Calculated properties

Measurements on GeO2 (P3221) find a highest zone-centre phonon of 960 cm⁻¹ (Raman).
Task: estimate the DFT (r2SCAN) result for alpha-quartz germanium(IV) oxide (P3221) (remark: without LO-TO splitting).
Answer: maximum zone-center phonon frequency (no LO-TO splitting) 944 cm^-1

Q: What does MACE-MPA-0 (machine-learned potential) give for ZrPd3Si2Ge2 (Pm) (remark: without LO-TO splitting)?
A: The maximum zone-center phonon frequency (no LO-TO splitting) is 276 cm^-1.

Task: estimate the DFT-PBE result for Y3ScMg4 (Im-3m) (remark: without LO-TO splitting).
Answer: maximum zone-center phonon frequency (no LO-TO splitting) 230 cm^-1

Q: What does DFT-PBEsol give for Al5BP6 (Cm) (cell parameters taken from Ga5BP6) (remark: without LO-TO splitting)?
A: The maximum zone-center phonon frequency (no LO-TO splitting) is 630 cm^-1.

Task: estimate the DFT-PBEsol result for NbMo3 (Cmmm) (remark: without LO-TO splitting).
Answer: maximum zone-center phonon frequency (no LO-TO splitting) 264 cm^-1

Task: estimate the DFT (LDA) result for WMoS2Se2 (P-6m2) (remark: without LO-TO splitting).
Answer: maximum zone-center phonon frequency (no LO-TO splitting) 429 cm^-1

Q: What does PET-MAD-S 1.6 (machine-learned potential) give for HfN (P63/mmc) (-2% biaxial strain in the (0001) plane) (remark: without LO-TO splitting)?
A: The maximum zone-center phonon frequency (no LO-TO splitting) is 641 cm^-1.

Q: What does PW91 give for Au4NF (P-43m) (at 10 GPa) (remark: without LO-TO splitting)?
A: The maximum zone-center phonon frequency (no LO-TO splitting) is 703 cm^-1.

Q: What does PET-MAD-S 1.6 (machine-learned potential) give for cubic lanthanum aluminium oxide (under biaxial strain of +2% in the (001) plane, other dimensions fixed) (remark: without LO-TO splitting)?
A: The maximum zone-center phonon frequency (no LO-TO splitting) is 643 cm^-1.

Task: estimate the PET-OMat-S (machine-learned potential) result for Ta3Co3Ge2Si (P-6) (remark: without LO-TO splitting).
Answer: maximum zone-center phonon frequency (no LO-TO splitting) 418 cm^-1

Q: What does SevenNet-l3i5 (machine-learned potential) give for Ba3Ti2SnO9 (Cmm2) (remark: without LO-TO splitting)?
A: The maximum zone-center phonon frequency (no LO-TO splitting) is 687 cm^-1.

Q: What does PET-MAD-S 1.6 (machine-learned potential) give for Y6ScInN8 (P2/m) (remark: without LO-TO splitting)?
A: The maximum zone-center phonon frequency (no LO-TO splitting) is 579 cm^-1.

Task: estimate the DFT (r2SCAN) result for a sheet of TaSbBr (remark: without LO-TO splitting).
Answer: maximum zone-center phonon frequency (no LO-TO splitting) 225 cm^-1

Task: estimate the PET-OMat-S (machine-learned potential) result for a sheet of Sb2SeTe2 (-3% biaxial strain in its plane) (remark: without LO-TO splitting).
Answer: maximum zone-center phonon frequency (no LO-TO splitting) 189 cm^-1

Q: What does PET-OMat-S (machine-learned potential) give for Fe2PtNi (Pmmm) (remark: without LO-TO splitting)?
A: The maximum zone-center phonon frequency (no LO-TO splitting) is 242 cm^-1.

Q: What does DFT-PBE give for Cs2ClBr (R-3m) (remark: without LO-TO splitting)?
A: The maximum zone-center phonon frequency (no LO-TO splitting) is 107 cm^-1.

Q: What does PET-OMAD-S+D3(BJ) (machine-learned potential) give for Sn3GeS4Se4 (P-3m1) (remark: without LO-TO splitting)?
A: The maximum zone-center phonon frequency (no LO-TO splitting) is 343 cm^-1.

Q: What does SevenNet-l3i5 (machine-learned potential) give for CdZnSe2 (R3m) (remark: without LO-TO splitting)?
A: The maximum zone-center phonon frequency (no LO-TO splitting) is 194 cm^-1.

Task: estimate the PET-MAD-S 1.6 (machine-learned potential) result for β-brass (CuZn) (Pm-3m) (remark: without LO-TO splitting).
Answer: maximum zone-center phonon frequency (no LO-TO splitting) 209 cm^-1

Experiment gives ZnS (F-43m) a highest zone-centre phonon of 276.9 cm⁻¹ (inelastic neutron scattering at room temperature).
Task: estimate the DFT-PBE result for 4H-zinc monosulfide (P63mc) (initial structure: P63mc) (remark: without LO-TO splitting).
Answer: maximum zone-center phonon frequency (no LO-TO splitting) 324 cm^-1

Task: estimate the MACE-MPA-0+D3(BJ) (machine-learned potential) result for Hf4ZrSe10 (P-3m1) (remark: without LO-TO splitting).
Answer: maximum zone-center phonon frequency (no LO-TO splitting) 231 cm^-1

Q: What does PET-OMat-S (machine-learned potential) give for TiBiAl2O6 (R3) (remark: without LO-TO splitting)?
A: The maximum zone-center phonon frequency (no LO-TO splitting) is 678 cm^-1.

Q: What does DFT-PBEsol give for InAlN2 (P3m1) (-1.5% uniaxial strain along [0001]) (remark: without LO-TO splitting)?
A: The maximum zone-center phonon frequency (no LO-TO splitting) is 718 cm^-1.

Task: estimate the PET-OMAD-S (machine-learned potential) result for NbN (I41md) (-0.75% biaxial strain in the (001) plane) (remark: without LO-TO splitting).
Answer: maximum zone-center phonon frequency (no LO-TO splitting) 534 cm^-1

Experimentally, unstrained HgS (P3121) has a highest zone-centre phonon of 342 cm⁻¹ (Raman and infrared spectroscopy).
Q: What does Stillinger-Weber (force field) give for wurtzite HgS (P63mc) (-3.6% uniaxial strain along [11-20], other dimensions held) (remark: without LO-TO splitting)?
A: The maximum zone-center phonon frequency (no LO-TO splitting) is 363 cm^-1.

Q: What does PET-MAD-S 1.6 (machine-learned potential) give for cubic cobalt monogermanide (remark: without LO-TO splitting)?
A: The maximum zone-center phonon frequency (no LO-TO splitting) is 294 cm^-1.

Task: estimate the EAM (force field) result for PdNi5 (P-6m2) (remark: without LO-TO splitting).
Answer: maximum zone-center phonon frequency (no LO-TO splitting) 297 cm^-1

Q: What does PET-OMAD-S (machine-learned potential) give for CdZn2O3 (P63mc) (+0.8% uniaxial strain along [0001]) (remark: without LO-TO splitting)?
A: The maximum zone-center phonon frequency (no LO-TO splitting) is 566 cm^-1.

Measurements on BP (zinc blende, F-43m) find a highest zone-centre phonon of 794 cm⁻¹ (300 K, Raman scattering).
Task: estimate the DFT-PBE result for wurtzite boron monophosphide (P63mc) (remark: without LO-TO splitting).
Answer: maximum zone-center phonon frequency (no LO-TO splitting) 797 cm^-1

Q: What does DFT (LDA) give for Cs2Nb2I3Br3 (Amm2) (remark: without LO-TO splitting)?
A: The maximum zone-center phonon frequency (no LO-TO splitting) is 295 cm^-1.

Task: estimate the MACE-MPA-0 (machine-learned potential) result for Cu2SnBi (P-6m2) (remark: without LO-TO splitting).
Answer: maximum zone-center phonon frequency (no LO-TO splitting) 185 cm^-1

Q: What does GFN1-xTB (tight binding) give for SnSi5 (P2/m) (remark: without LO-TO splitting)?
A: The maximum zone-center phonon frequency (no LO-TO splitting) is 488 cm^-1.